Calculated properties

According to LDA, CrTaC₂ (P6̄, No. 174) has an average volume per atom of 10.2 Å³ per atom.
Measurements on Tc (P63/mmc) find a volume of 14.30 Å³/atom (diffraction). According to PET-OMat-S (machine-learned potential), hexagonal close-packed Tc has an average volume per atom of 14.4 Å³ per atom.
According to PBEsol, CuRh (P4/mmm) has an average volume per atom of 12.6 Å³ per atom.
At the PBEsol level, CoCu (P3̄m1, No. 164) shows an average volume per atom of 10.9 Å³ per atom.
At the RPBE level, K₃Ag (Pm3̄m, No. 221) shows an average volume per atom of 53.4 Å³ per atom.
In the lab, Ge2N2O (Cmc21) shows a volume of 13.68 Å³/atom (diffraction). According to MACE-MPA-0+D3(BJ) (machine-learned potential), Ge₂N₂O (Cmc2₁, No. 36) has an average volume per atom of 13.8 Å³ per atom.
According to PBEsol, Ta₅NbN₆ (P6̄2m, No. 189) has an average volume per atom of 11.2 Å³ per atom.
At the PET-MAD-S 1.6 (machine-learned potential) level, In₈Al₂P₆Sb₃As (Pm, No. 6) shows an average volume per atom of 27.4 Å³ per atom.